orthorhombic Mn14FeGa (space group #65) / DFT (r2SCAN) / magnetisation: 0.40 T / spin polarisation at Fermi level: 18 %
rhombohedral Ra4LuMn3O12 (space group #166) / r2SCAN+U / magnetisation: 0.33 T / spin polarisation at Fermi level: 92 %
tetragonal Sc3Bi (space group #139) / DFT (r2SCAN) / magnetisation: 0.20 T / spin polarisation at Fermi level: -3 %
orthorhombic GdZn2 (space group #74) / DFT (r2SCAN) / magnetisation: 1.51 T / spin polarisation at Fermi level: 16 %
monoclinic K2NaPuBr6 (space group #14) / r2SCAN+U / magnetisation: 0.17 T
Ag6SbO6 (space group P-31c) / DFT (r2SCAN) / magnetisation: 0.063 T / spin polarisation at Fermi level: -88 %
orthorhombic MnCo3 (space group #59) / DFT (r2SCAN) / magnetisation: 2.23 T / spin polarisation at Fermi level: -69 % [experimental value: Co0.75Mn0.25 (alloy, Fm-3m): saturation moment per atom = 0.5 μB (magnetisation)]
rhombohedral Li3Ce3USe8 (space group #166) / r2SCAN+rVV10 / magnetisation: 0.15 T